DFT results

Within DFT-PBE, sodium iron arsenide (NaFeAs) (space group No. 129) (under biaxial strain of -3% in the (001) plane) is found to have a magnetization M of 0.0 Bohr magnetons per atom.
Experiment gives Cu3NbSe4 (P-43m) a = 5.638 Å (X-ray diffraction). sulvanite-type copper niobium selenide was studied in DFT-PBEsol, where its calculated density equals 5.678 g/cm^3, its mean nearest-neighbour (NN) spacing equals 2.432 Å, its unit-cell edge length a equals 5.597 Å and its average Se-site bond length (4 nearest neighbors) equals 2.434 Å.
Experiment gives unstrained Li2SrTa2O7 (I4/mmm) a volume of 11.83 Å³/atom (diffraction). layered perovskite Li₂SrTa₂O₇ (space group No. 139) (+1.5% [001] uniaxial strain) was studied in PET-OMAD-S+D3(BJ) (machine-learned potential), where its average volume per atom equals 11 Å3/atom.
Within DFT (r2SCAN), RhCoNi₂ (space group No. 12) is found to have an electronic density of states near the Fermi level (within about 0.2 eV) of 0.938 states/eV per atom, an average band velocity magnitude at E_F of 3.476 10⁵ m/s, a spin polarization near the Fermi level of -65.21 % and a maximum local spin moment of 2.007 μB.